Calculated properties

Calculations on Co3 Li2 O8 V1 (space group R-3m, #166) with PBE+U yield a maximum local spin moment of 0.000 μB. With GGA-PBE, we obtain for O8 Ta1 V3 (space group Cmmm, #65) (+1.6% biaxial strain in the (100) plane) a maximum local spin moment of 1.329 μB. Calculations on Cr2O3S3 (space group Cmm2) with DFT-LDA yield a maximum local spin moment of 2.033 μB. Calculations on O15 Rb2 V5 Y1 (space group Cmmm, #65) with PBE+U yield a maximum local spin moment of 0.000 μB. Calculations on Cr1 O6 Se2 (space group P2_1/c, #14) with r²SCAN yield a maximum local spin moment of 2.078 μB. With r²SCAN, we obtain for cubic SrRuO3 (space group Pm-3m, #221) (remark: not the ground state; doubtful) a maximum local spin moment of 1.587 μB. In experiments on SrRuO3 (Pnma), the ordered moment is 1.4 μB (for Ru, neutron powder diffraction). With GGA-PBE, we obtain for Ca5 Fe2 Ge2 (space group Pbam, #55) a maximum local spin moment of 2.250 μB. Calculations on F6 In1 Mn1 Rb1 (space group Imma, #74) with r²SCAN yield a maximum local spin moment of 4.610 μB. With PBEsol+U, we obtain for Cr1 Cu1 S4 Sn1 (space group Imma, #74) (+1.5% shear strain between [100] and [001]) a maximum local spin moment of 3.123 μB. Calculations on Cr1 Ge2 Li5 O8 (space group C2, #5) with PBE+U yield a maximum local spin moment of 2.900 μB. Calculations on Co1 Cu1 Li4 O4 (space group P2/m, #10) with HSE03 yield a maximum local spin moment of 0.901 μB. Calculations on Au1 O7 Ru1 V2 (space group C2, #5) with optB88-vdW yield a maximum local spin moment of 0.746 μB. Calculations on O3 S3 V2 Y2 (space group P-4m2, #115) with GGA-PBEsol (remark: doubtful) yield a maximum local spin moment of 1.192 μB. Calculations on In6 La1 Mn3 (space group P2_1/m, #11) with GGA-PBE yield a maximum local spin moment of 3.310 μB. With WC, we obtain for F10 Fe2 Mg1 Zn1 (space group C2, #5) (remark: not the ground state) a maximum local spin moment of 3.867 μB. Calculations on BeCr2O4 (space group Pnma) with r²SCAN yield a maximum local spin moment of 2.970 μB. Experiment gives it an ordered moment of 1.6 μB (olivine, for Cr, Cr I site, neutron diffraction). With r²SCAN, we obtain for K7 Mn2 O6 Rb1 (space group C2/m, #12) a maximum local spin moment of 4.240 μB. With r²SCAN, we obtain for F4 Mn3 O2 (space group P4_2/mnm, #136) a maximum local spin moment of 4.530 μB. With HSE, we obtain for MnS (space group P63/mmc) a maximum local spin moment of 4.296 μB. In experiments on MnS (α, Fm-3m), the ordered moment is 5 μB (for Mn, 4.2 K). Calculations on MgMnTe2 (space group P-4m2) (+1.2% uniaxial strain along [001]) with r2SCANh yield a maximum local spin moment of 4.450 μB. With PBE+U, we obtain for Fe2 Ir2 O7 (space group Fd-3m, #227) a maximum local spin moment of 4.210 μB. Calculations on Ba4WMn3O12 (space group Im-3m) with r²SCAN yield a maximum local spin moment of 3.570 μB. With r²SCAN, we obtain for Fe2 O7 Ti2 (space group C2/m, #12) a maximum local spin moment of 4.110 μB. Calculations on Mn1 P1 S3 (space group C2/m, #12) with DFT-LDA yield a maximum local spin moment of 4.045 μB. In the lab, it shows an ordered moment of 4.43 μB (monoclinic layered, antiferromagnetic, for Mn, neutron powder diffraction). Calculations on Cs4MnAs2Cl12 (space group R-3m) with GGA-PBEsol yield a maximum local spin moment of 4.309 μB. With B3LYP, we obtain for F4 Fe1 Mg1 (space group Cmmm, #65) (-2.25% uniaxial strain along [001], other dimensions held) a maximum local spin moment of 3.729 μB. With r²SCAN, we obtain for K2 Mn1 Na4 O5 (space group Cmcm, #63) a maximum local spin moment of 2.850 μB. Calculations on As2 Cu1 O8 Zn2 (space group P-1, #2) with HSE yield a maximum local spin moment of 0.740 μB. Calculations on Cr3 Li1 O8 (space group Pnnm, #58) with r2SCAN0 (remark: not the ground state) yield a maximum local spin moment of 2.430 μB. With PBE+U, we obtain for Ba2 Fe3 La1 O7 (space group Fmmm, #69) a maximum local spin moment of 4.150 μB. Calculations on Mn2 O4 Y1 (space group I4_1/a, #88) with PBE+U (remark: not the ground state) yield a maximum local spin moment of 3.444 μB. With HSE, we obtain for O3 Pb1 V1 (space group P4mm, #99) (spins alternating (001) planes) a maximum local spin moment of 0.989 μB.